DFT results

Measurements on BaFe4Sb12 (Im-3) find a = 9.201 Å (polycrystal, powder X-ray diffraction). With DFT (r2SCAN), we obtain for BaFe4Sb12 (Im-3, cubic) an a-axis length of 9.214 Å.

With DFT (r2SCAN), we obtain for Li substituting for Zn in Gd2ZnO4 (C2/m) (1 in 4) a net μ_spin per cell of 55 μ_B and a largest atomic spin magnetic moment of 6.905 μ_B.

Calculations on Zr3S (I-4, tetragonal) with hybrid DFT (HSE06) yield a calculated energy band gap of 0.00 eV.

Calculations on TeSeF (P-1, triclinic) with rVV10 yield a lowest zone-centre optic mode frequency (negative when imaginary) of 42.38 cm^-1.

With optPBE-vdW, we obtain for a neutral La-on-In antisite (site 1 of 2) in CsLaIn2Br6 (R3) (40-atom cell, from the pure elements) (remark: doubtful: it includes the strain energy of another functional's geometry) a formation energy E_f of -0.58 eV.

Calculations on neutral vanadium on the Sc site in scandium vanadate (P2/c, monoclinic) (simulation box of 48 atoms) with r2SCAN+D3(BJ) yield a calculated electronic gap between occupied and empty levels of 0.456 eV.

Calculations on Ag5Al3 (R3m, rhombohedral) with DFT (r2SCAN) yield a DOS near E_F (about ±0.2 eV) of 0.264 states/eV per atom.

Calculations on the (10-10) facet of RuRh2Ga3 (P-3m1, trigonal) (7.3 Å thick) with DFT (r2SCAN) yield an average nearest-neighbour interatomic distance of 2.510 Å, a z_max − z_min of the slab's atomic positions of 6.044 Å and a shortest interatomic distance of 2.460 Å.

Calculations on the (001) facet of NaCdAs (Pnma, orthorhombic) (8.0 Å thick) with DFT-PBEsol yield a VBM depth below vacuum of 3.18 eV.

With DFT (r2SCAN), we obtain for Ca2H3Br (P-3m1, trigonal) a calculated lowest direct bandgap of 2.547 eV.

Calculations on Sc4FeCo3 (Fmmm) with DFT-PBEsol (remark: doubtful: it relaxed to a cell whose proportions differ from the given one's by over 8%) yield a calculated energy band gap of 0.00 eV.

Calculations on the (110) facet of α-zirconium monosilicide (6.6 Å thick) with DFT (LDA) (remark: doubtful: it includes the strain energy of another functional's geometry) yield a surface energy σ of 2.15 J m-2.